Simulation summary

* B1 potassium chloride: PBEsol clamped-ion dielectric permittivity ε(∞) 2.38; vs experiment: electronic permittivity = 2.13 (rock-salt, square of optical refractive index)
* chalcopyrite-type zinc silicon phosphide: revPBE clamped-ion dielectric permittivity ε(∞) 10.4; vs experiment: electronic permittivity = 9.68 (along c, 300 K, infrared reflectivity)
* tetragonal spinel lithium zinc niobate (space group P4<sub>3</sub>22): HSE06+D3 clamped-ion dielectric permittivity ε(∞) 3.93
* C-type scandia: PBE0 clamped-ion dielectric permittivity ε(∞) 3.90; vs experiment: electronic permittivity = 4 (from n squared)
* double perovskite strontium yttrium niobate: r2SCAN clamped-ion dielectric permittivity ε(∞) 4.23
* monoclinic Ti<sub>3</sub>Nd<sub>2</sub>BaO<sub>10</sub> (space group P2<sub>1</sub>/m): r2SCAN+D3 (remark: it relaxed far from the starting structure) clamped-ion dielectric permittivity ε(∞) 4.91
* B2 thallium(I) chloride: r2SCAN clamped-ion dielectric permittivity ε(∞) 4.93; vs experiment: electronic permittivity = 5 (square of refractive index, labelled sodium D line)
* CaCuP2O7 (space group P21/c), on the r2SCAN+D3 structure: HSE06 (remark: on the structure from r²SCAN+D3) clamped-ion dielectric permittivity ε(∞) 2.85
* scheelite-type PWO: r2SCANh clamped-ion dielectric permittivity ε(∞) 4.38; vs experiment: electronic permittivity = 4.3 (single crystal, in the basal plane, 293 K, infrared reflectivity oscillator fit)
* BaCoF4 (space group Cmc21): revPBE clamped-ion dielectric permittivity ε(∞) 2.70
* cubic ZrTe<sub>3</sub>O<sub>8</sub> (space group Ia-3): BLYP clamped-ion dielectric permittivity ε(∞) 4.42
* monoclinic LiNb<sub>3</sub>O<sub>8</sub> (lithium triniobate) (space group P2<sub>1</sub>/c), on the r2SCAN+rVV10 structure: r2SCAN clamped-ion dielectric permittivity ε(∞) 5.20
* β-gallium(II) sulfide (space group P6<sub>3</sub>/mmc), on the r2SCAN+rVV10 structure: r2SCAN+rVV10 with independent particles and HSE06's gap clamped-ion dielectric permittivity ε(∞) 6.17; vs experiment: electronic permittivity = 6.54 (beta, hexagonal layered, single crystal, in the basal plane, 300 K, refractive index dispersion from transmission and reflection)
* Ca3Al2Si3O12 (space group Ia-3d): HSEsol clamped-ion dielectric permittivity ε(∞) 3.00
* monoclinic W<sub>2</sub>YbLiO<sub>8</sub> (space group P2/c): B3LYP clamped-ion dielectric permittivity ε(∞) 3.88
* rocksalt lead(II) sulfide, on the r2SCAN+rVV10 structure: r2SCAN+rVV10 with independent particles and r2SCAN+rVV10's gap clamped-ion dielectric permittivity ε(∞) 14.7; vs experiment: electronic permittivity = 17 (cubic)
* Ca3Ga3TaSi2O14 (space group P321): PBE0 clamped-ion dielectric permittivity ε(∞) 3.12
* diamond cubic Si (space group Fd-3m): PBEsol clamped-ion dielectric permittivity ε(∞) 13.3; vs experiment: electronic permittivity = 11.7 (diamond, 300 K)
* BaTe4O9 (space group C2/c): r2SCAN clamped-ion dielectric permittivity ε(∞) 4.07
* tetragonal terbium phosphate, on the r2SCAN+D4 structure: r2SCAN clamped-ion dielectric permittivity ε(∞) 3.14
* seligmannite CuPbAsS<sub>3</sub>: PBE clamped-ion dielectric permittivity ε(∞) 9.22
* α-niobium dioxide (space group I4<sub>1</sub>/a): PBEsol clamped-ion dielectric permittivity ε(∞) 14.5; vs experiment: electronic permittivity = 7.4 (low-temperature tetragonal, along c, 298 K, IR reflectance oscillator fit)
* rocksalt silver bromide: r2SCAN clamped-ion dielectric permittivity ε(∞) 5.22; vs experiment: electronic permittivity = 4.6
* rocksalt cesium fluoride: LDA clamped-ion dielectric permittivity ε(∞) 2.53; vs experiment: electronic permittivity = 2.16 (293 K)
* rutile TiO2 (space group P42/mnm): B3LYP clamped-ion dielectric permittivity ε(∞) 6.24; vs experiment: electronic permittivity = 7.37 (rutile, weighted mean over directions)
* double perovskite strontium yttrium tantalate: PBEsol clamped-ion dielectric permittivity ε(∞) 4.42
* cubic perovskite rubidium manganese fluoride, on the r2SCAN+U structure: r2SCAN+U with independent particles and r2SCAN+U's gap clamped-ion dielectric permittivity ε(∞) 2.36; vs experiment: electronic permittivity = 2.09 (single crystal, infrared reflectivity at room temperature)
* α-bismuth tantalate: HSEsol clamped-ion dielectric permittivity ε(∞) 5.06
* fluorite CdF2 (space group Fm-3m): PBE+D3 clamped-ion dielectric permittivity ε(∞) 2.85; vs experiment: electronic permittivity = 2.4 (fluorite)
* tetragonal barium molybdate: revPBE+D3 clamped-ion dielectric permittivity ε(∞) 3.50
* gadolinium aluminate perovskite: revPBE clamped-ion dielectric permittivity ε(∞) 4.49
* chalcopyrite copper gallium sulfide, on the r2SCAN+rVV10 structure: r2SCAN clamped-ion dielectric permittivity ε(∞) 7.41; vs experiment: electronic permittivity = 6.15 (298 K)